Within r²SCAN, LiMgZr intermetallic (space group P4/nmm, #129) is found to have a mean atomic volume of 21.8 Å³/atom. Within HSE, the indium gallium telluride InGaTe (space group P3m1, #156) is found to have a mean atomic volume of 28.1 Å³/atom. Within r²SCAN, Zr4NiZn intermetallic (space group P4/mcc, #124) is found to have a mean atomic volume of 19.2 Å³/atom. Within r²SCAN, the scandium hafnium antimonide ScHf2Sb (space group I-4, #82) is found to have a mean atomic volume of 22.7 Å³/atom. Within r2SCAN+rVV10, Sb4As2Se3 (space group C2/m) is found to have a mean atomic volume of 27.7 Å³/atom. In2TeSe (space group P-6m2, #187) was studied in HSEsol, where its mean atomic volume equals 32.2 Å³/atom. KBaLaWO6 (space group F-43m, #216) was studied in r²SCAN, where its mean atomic volume equals 15.8 Å³/atom. Ti2Mn4Al3 intermetallic (space group P-3m1, #164) was studied in r²SCAN, where its mean atomic volume equals 14.2 Å³/atom. Nb3Rh7 intermetallic (space group C2/m, #12) was studied in r²SCAN, where its mean atomic volume equals 14.8 Å³/atom. Within r²SCAN, cubic cadmium peroxide (space group Pa-3, #205) is found to have a mean atomic volume of 12.5 Å³/atom. the magnesium manganese fluoride Mg2MnF6 (space group P4_2/mnm, #136) was studied in r2SCAN+U+rVV10, where its mean atomic volume equals 11.5 Å³/atom. Within r²SCAN, Sc4SiSe3 (space group I4/mmm, #139) is found to have a mean atomic volume of 20.4 Å³/atom. AgMgGaSe3 (space group Cc) was studied in r²SCAN, where its mean atomic volume equals 25.3 Å³/atom. Within r²SCAN, anatase TiO2 (space group I41/amd) is found to have a mean atomic volume of 11.4 Å³/atom. In experiments on TiO2 (I41/amd), the volume is 11.36 Å³/atom (diffraction). Within r²SCAN, NiPt2 intermetallic (space group Pnma, #62) is found to have a mean atomic volume of 14.0 Å³/atom. Mg2In2Se4S (space group P-3m1, #164) was studied in r²SCAN, where its mean atomic volume equals 25.5 Å³/atom. Ca2AgIn (space group Fm-3m) was studied in r²SCAN, where its mean atomic volume equals 26.7 Å³/atom. Within r²SCAN, the magnesium hafnium nitride MgHfN2 (space group Pnma, #62) is found to have a mean atomic volume of 10.9 Å³/atom. Within r²SCAN, Sc2CoIn intermetallic (space group P4/mmm, #123) is found to have a mean atomic volume of 19.1 Å³/atom. MnSn4 intermetallic (space group I4/mmm, #139) was studied in r2SCAN+rVV10, where its mean atomic volume equals 25.1 Å³/atom. the lead titanium oxide Pb8Ti8O23 (space group Pm, #6) was studied in r²SCAN, where its mean atomic volume equals 13.5 Å³/atom. Within r²SCAN, spinel CdAl2O4 (space group Fd-3m) is found to have a mean atomic volume of 10.5 Å³/atom. Within HSE, the sodium cadmium chloride Na6CdCl8 (space group Fm-3m, #225) is found to have a mean atomic volume of 24.2 Å³/atom. Within r2SCAN+U, the aluminum molybdenum oxide AlMoO4 (space group Cmmm, #65) is found to have a mean atomic volume of 10.0 Å³/atom.